Task: estimate the DFT (PBEsol) result for Au2In6Sn (P-3m1) (P-3m1 order with 17% unlike pairs).
Answer: cell volume per atom 25.3 Å^3/atom

Task: estimate the SevenNet-l3i5 (machine-learned potential) result for rock-salt ErSb (Fm-3m).
Answer: cell volume per atom 29.2 Å^3/atom
Experiment gives ErSb (Fm-3m) a volume of 28.46 Å³/atom (diffraction).

Q: What does PBEsol+D3 give for InTe (P63/mmc)?
A: The cell volume per atom is 34.8 Å^3/atom.
When InTe (Fm-3m) is measured, the volume is 29.22 Å³/atom (diffraction).

Task: estimate the DFT (PBEsol) result for CdS (P63mc) (-0.75% uniaxial strain along [0001]).
Answer: cell volume per atom 24.5 Å^3/atom
When unstrained CdS (F-43m) is measured, the volume is 24.81 Å³/atom (diffraction).